Computed values

BaAgTeCl [P4/nmm]
functional: r2SCAN + spin-orbit coupling
r2SCAN gap with the coupling: 1.52 eV

Rb4GeO4 [P21/c, No. 14]
functional: r2SCAN + spin-orbit coupling
r2SCAN gap with the coupling: 3.25 eV

Ga2Te2Se [Cc, No. 9]
functional: r2SCAN + spin-orbit coupling
r2SCAN gap with the coupling: 0.67 eV
experiment: Ga2Te2Se (defect zincblende with ordered vacancy planes, F-43m): band gap 1.22 eV (optical transmission and reflectance)

Bi2OS2 [P4/nmm, No. 129]
functional: r2SCAN + spin-orbit coupling
r2SCAN gap with the coupling: 0.50 eV
experiment: optical gap 0.99 eV (from a Tauc plot that assumes a direct transition, at an unstated temperature, by diffuse reflectance, on a powder)

NaInCl2F2 [P2/c]
functional: r2SCAN + spin-orbit coupling
r2SCAN gap with the coupling: 4.14 eV

Cs2LiGeBr5 [Cmc21, No. 36]
functional: r2SCAN + spin-orbit coupling
r2SCAN gap with the coupling: 2.75 eV

CoIrSb6 [C2/m, No. 12]
functional: r2SCAN + spin-orbit coupling
r2SCAN gap with the coupling: 0.10 eV

beta-stannous sulfide [Cmcm, No. 63]
functional: r2SCAN + spin-orbit coupling
r2SCAN gap with the coupling: 0.31 eV
experiment: SnS (orthorhombic distorted rocksalt): band gap 1.1 eV